| formula | symmetry | case | method | remark | volume [Å³ per atom] | experiment |
|---|---|---|---|---|---|---|
| indium(III) oxide (In2O3) | P-3m1 | - | MACE-MPA-0 (machine-learned potential) | - | 13 | In2O3 (R-3c): volume 12.61 Å³/atom (diffraction) |
| Ni5Pd4Fe2Mn | Pmm2 | -1% biaxial strain in the (001) plane | DFT-PBEsol | - | 12 | - |
| LiNbO3-type zinc metagermanate | R3c | +2% biaxial strain in the (10-10) plane | DFT-PBEsol | - | 10 | - |
| wurtzite InSb | P63mc | - | r2SCAN+rVV10 | - | 35 | InSb (F-43m): volume 33.98 Å³/atom (diffraction) |
| MgW | Cmmm | -2% biaxial strain in the (010) plane | DFT-PBEsol | - | 16 | unstrained MgW (P2/c): volume 32.58 Å³/atom (diffraction) |
| beta-dichromium nitride | - | - | DFT-PBEsol | - | 9 | volume 9.97 Å³/atom (diffraction) |
| Sn2W2S5Te3 | P3m1 | - | r2SCAN+D3(BJ) | - | 23 | - |
| NiCoFe2 | P4/mmm | - | PET-OMat-S (machine-learned potential) | - | 11 | - |
| Ba2Zr2N3F3 | P4mm | -0.5% biaxial strain in the (001) plane | PET-OMAD-S (machine-learned potential) | - | 16 | - |
| 2H-CuInO2 | P63/mmc | - | DFT-PBE | - | 14 | CuInO2 (R-3m): volume 13.60 Å³/atom (diffraction) |
| MgScGaO4 | R3m | +4.5% uniaxial strain along [0001] | DFT-PBE | - | 12 | - |
| Zr3C2 | P63/mmc | - | PET-MAD-S 1.6 (machine-learned potential) | - | 16 | - |
| Ga3InN4 | Pm | - | DFT-PBE | - | 13 | - |
| Mo2SSe3 | P3m1 | - | GFN1-xTB (tight binding) | doubtful: it relaxed to a cell whose proportions differ from the given one's by over 8% | 20 | - |
| KCuIn | F-43m | - | DFT-PBE | - | 30 | - |
| FeO | Fm-3m | - | MACE-MPA-0 (machine-learned potential) | - | 11 | volume 10.12 Å³/atom (298 K, diffraction) |